Formula & Space group & Case & Method & Remark & Result & measured \\
\hline
platinum & #225 & - & PBE & - & density of states within about 0.2 eV of the Fermi level 1.869 states/eV per atom; mean Fermi velocity 4.131 10⁵ m/s; shear modulus (Hill average) 55.41 GPa; Young's modulus (Hill average) 154.9 GPa; elastic constant C11 311.1 GPa; elastic constant C12 221.8 GPa & shear modulus = 63.12 GPa (298 K, quasi-isotropic), Young's modulus = 172 GPa (fcc), C11 = 347 GPa (fcc), C12 = 245.8 GPa (single crystal, 300 K, inelastic X-ray scattering) \\
NbLaC$_2$ & #123 & - & PBEsol & - & density of states within about 0.2 eV of the Fermi level 0.226 states/eV per atom; mean Fermi velocity 4.489 10⁵ m/s & - \\
NiMoSi & #216 & - & PBEsol & - & density of states within about 0.2 eV of the Fermi level 1.119 states/eV per atom; mean Fermi velocity 2.006 10⁵ m/s; spin polarisation near the Fermi level 18.99 %; largest spin moment on one atom 0.756 μB & - \\
BiCuSe$_2$ & #59 & +1.6% equibiaxial strain in (010) & PBE+D3(BJ) & - & density of states within about 0.2 eV of the Fermi level 0.248 states/eV per atom; energy relative to the unstrained cell 2.781 meV/atom & - \\
Al3Fe & Pm-3m & -1.2% biaxial strain in the (110) plane & rev-vdW-DF2 & doubtful & density of states within about 0.2 eV of the Fermi level 0.710 states/eV per atom; mean Fermi velocity 3.777 10⁵ m/s; energy relative to the unstrained cell 3.267 meV/atom; mean in-plane stress, positive in tension -3.203 GPa & - \\
orthorhombic nickel monosilicide & #62 & pressure: 3 GPa & PBE & - & density of states within about 0.2 eV of the Fermi level 0.269 states/eV per atom & - \\
Ba2ZrTaO6 & P4/mmm & -2% uniaxial strain along [100] & PBEsol & - & density of states within about 0.2 eV of the Fermi level 0.179 states/eV per atom; energy relative to the unstrained cell 6.028 meV/atom; uniaxial stress, positive in tension -7.092 GPa & - \\
TiCaO$_2$Te & #156 & - & BLYP & - & density of states within about 0.2 eV of the Fermi level 0.234 states/eV per atom & - \\
GdCo5 & P6/mmm & - & r²SCAN+rVV10 & not the ground state & density of states within about 0.2 eV of the Fermi level 1.189 states/eV per atom; spin polarisation near the Fermi level -77.46 % & - \\
MoNbO$_5$ & #38 & +2% equibiaxial strain in (010) & PBEsol & - & density of states within about 0.2 eV of the Fermi level 0.334 states/eV per atom; mean in-plane stress, positive in tension 7.337 GPa; spin polarisation near the Fermi level 2.44 % & - \\
Ge$_2$InBiTe$_5$ & #156 & - & MS2 & - & density of states within about 0.2 eV of the Fermi level 0.297 states/eV per atom & - \\
In$_2$Cu$_3$Rh$_3$ & #166 & constrained to the Rh$_3$Cu$_3$Al$_2$ lattice & revPBE & - & density of states within about 0.2 eV of the Fermi level 0.627 states/eV per atom & - \\